First-principles data

| Crystal | Space group | Theory | Remark | Result | observed |
|---|---|---|---|---|---|
| Rb3BAs2 | C2/c | HSEsol | - | magnetization M 0.00 μB per atom | - |
| Cu2O(SO4) | P-1 | r²SCAN+rVV10 | - | highest magnetic moment on any atom 0.66 μ_B; magnetization 0.00 T; E(lowest non-FM order) − E(FM) -13 meV per magnetic atom | Cu2O(SO4) (monoclinic dolerophanite, C2/m): ordered moment = 0.86 μB (for Cu, 1.5 K, neutron powder diffraction); CuS0.5O2.5 (alloy, C2/m): saturation moment per atom = 0.0575 μB (along b, 1.5 K, neutron diffraction) |
| Cs2Cr2Se3 | P2_1/m | PBE | - | D_calc 4.04 g/cm3; energy relative to the most stable decomposition products 98 meV/atom; cohesive energy 3.21 eV per atom | - |
| Ti2VRu4Si | P4/mmm | r2SCAN | - | atomic volume 13.6 A^3/atom | - |
| Rb2Fe4O7 | P-31m | r²SCAN+U | - | highest magnetic moment on any atom 3.99 μ_B; magnetization 0.00 T; E(lowest non-FM order) − E(FM) -258 meV per magnetic atom | - |
| SiC2F5 | P-1 | r²SCAN+rVV10 | - | atomic volume 13.6 A^3/atom | - |
| NdFe4P12 | Im-3 | r2SCAN | 4f levels left out | calculated E_gap 0.00 eV | - |
| LiBSe2 | I-42d | DD-r²SCANH with spin-orbit coupling | - | calculated E_gap 3.27 eV | - |